Computed values

[PBEsol] rock-salt RbI (space group Fm-3m) (remark: without LO-TO splitting): ω_max(Γ) = 74 cm-1 [lab value: RbI (Fm-3m): highest zone-centre phonon = 76 cm⁻¹ (film, far-infrared transmission)]
[PBEsol] Nowotny–Juza lithium zinc phosphide, pressure: 3 GPa (remark: without LO-TO splitting): ω_max(Γ) = 402 cm-1 [lab value: LiZnP (F-43m) at ambient pressure: highest zone-centre phonon = 363 cm⁻¹ (Raman scattering)]
[PET-OMAD-S (machine-learned potential)] hexagonal close-packed rhenium, +1.2% biaxial strain parallel to (0001) (remark: without LO-TO splitting): ω_max(Γ) = 150 cm-1
[CHGNet 0.3.0 (machine-learned potential)] tetragonal germania, -2.4% biaxial strain parallel to (001) (remark: without LO-TO splitting): ω_max(Γ) = 810 cm-1 [lab value: unstrained GeO2 (rutile, P42/mnm): highest zone-centre phonon = 870 cm⁻¹ (B2g Raman)]
[PET-OMat-S (machine-learned potential)] hexagonal palladium monotelluride (remark: without LO-TO splitting): ω_max(Γ) = 168 cm-1
[PBEsol] ordered In0.5Ga0.5N (space group P-4m2) (remark: without LO-TO splitting): ω_max(Γ) = 611 cm-1
[PET-OMat-S (machine-learned potential)] ZnLa (space group Pm-3m), -1.5% biaxial strain parallel to (110) (remark: without LO-TO splitting): ω_max(Γ) = 124 cm-1
[PBEsol] SnHfSe4 (space group I-4) (remark: without LO-TO splitting): ω_max(Γ) = 236 cm-1
[PET-OMAD-S (machine-learned potential)] TiMo (space group Pm-3m) (remark: without LO-TO splitting): ω_max(Γ) = 273 cm-1
[vdW-DF-cx] NiAs-type CuSn (space group P63/mmc), pressure: 6 GPa (remark: without LO-TO splitting): ω_max(Γ) = 269 cm-1
[PBEsol] B2 GaCo (remark: without LO-TO splitting): ω_max(Γ) = 245 cm-1
[PBEsol] WC-type niobium nitride, +2% biaxial strain parallel to (11-20) (remark: without LO-TO splitting): ω_max(Γ) = 507 cm-1
[PET-OMAD-S (machine-learned potential)] YRbS2 (space group R-3m) (remark: without LO-TO splitting): ω_max(Γ) = 265 cm-1
[CHGNet 0.3.0 (machine-learned potential)] hcp silver, uniaxial strain ∥ [1-100]: +1% (remark: without LO-TO splitting): ω_max(Γ) = 120 cm-1
[PET-OMAD-S (machine-learned potential)] epsilon-titanium hydride, pressure: 9 GPa (remark: without LO-TO splitting): ω_max(Γ) = 1412 cm-1
[PBEsol] α-germanium telluride, -2% biaxial strain parallel to (0001) (remark: without LO-TO splitting): ω_max(Γ) = 134 cm-1 [lab value: unstrained GeTe (R3m): highest zone-centre phonon = 123 cm⁻¹ (Raman)]
[PET-OMAD-S (machine-learned potential)] antiperovskite InTi3C (space group Pm-3m) (remark: without LO-TO splitting): ω_max(Γ) = 653 cm-1
[PBEsol] perovskite-type Rh3LaB (remark: without LO-TO splitting): ω_max(Γ) = 494 cm-1
[PBEsol] Zn2HgSe2Te (space group P3m1) (remark: without LO-TO splitting): ω_max(Γ) = 222 cm-1
[MACE-MPA-0 (machine-learned potential)] AuIn2Sn (space group P-6m2) (remark: without LO-TO splitting): ω_max(Γ) = 113 cm-1
[PET-OMat-S (machine-learned potential)] breithauptite (NiSb) (space group P63/mmc), at 5 GPa (remark: without LO-TO splitting): ω_max(Γ) = 280 cm-1
[EAM (force field)] AgZr2 (space group I4/mmm), +0.75% biaxial strain parallel to (001) (remark: doubtful: it relaxed to a cell whose proportions differ from the given one's by over 8%; without LO-TO splitting): ω_max(Γ) = 178 cm-1
[AM05] Nb2TaTi (space group P4mm) (remark: without LO-TO splitting): ω_max(Γ) = 234 cm-1
[PBE] NaH (space group Fm-3m), at 6 GPa (remark: without LO-TO splitting): ω_max(Γ) = 684 cm-1 [lab value: NaH (Fm-3m) at ambient pressure: highest zone-centre phonon = 500.3 cm⁻¹ (powder, zone-centre TO phonon)]
[PET-OMAD-S (machine-learned potential)] famatinite-type InGa3P4 (space group I-42m) (remark: without LO-TO splitting): ω_max(Γ) = 370 cm-1
[PBEsol] In2MgGeN4 (space group I-4) (remark: without LO-TO splitting): ω_max(Γ) = 676 cm-1
[PBEsol] CsCl-type SiRu (remark: without LO-TO splitting): ω_max(Γ) = 240 cm-1
[PBEsol] ordered Ta0.5Nb0.5P (space group P4/mmm) (remark: without LO-TO splitting): ω_max(Γ) = 358 cm-1
[PBEsol] WSiN2 (space group P3m1) (remark: without LO-TO splitting): ω_max(Γ) = 977 cm-1
[PBEsol] ZnLi2Ge (space group F-43m) (remark: without LO-TO splitting): ω_max(Γ) = 376 cm-1
[r2SCAN] ruthenium aluminide (space group Pm-3m), at the lattice parameters of RuSi (remark: without LO-TO splitting): ω_max(Γ) = 367 cm-1
[PBEsol] cuprite (copper(I) oxide), uniaxial strain ∥ [001]: +1.5% (remark: without LO-TO splitting): ω_max(Γ) = 659 cm-1 [lab value: unstrained Cu2O (Pn-3m): highest zone-centre phonon = 79 meV (Γ4- (Γ15-) mode)]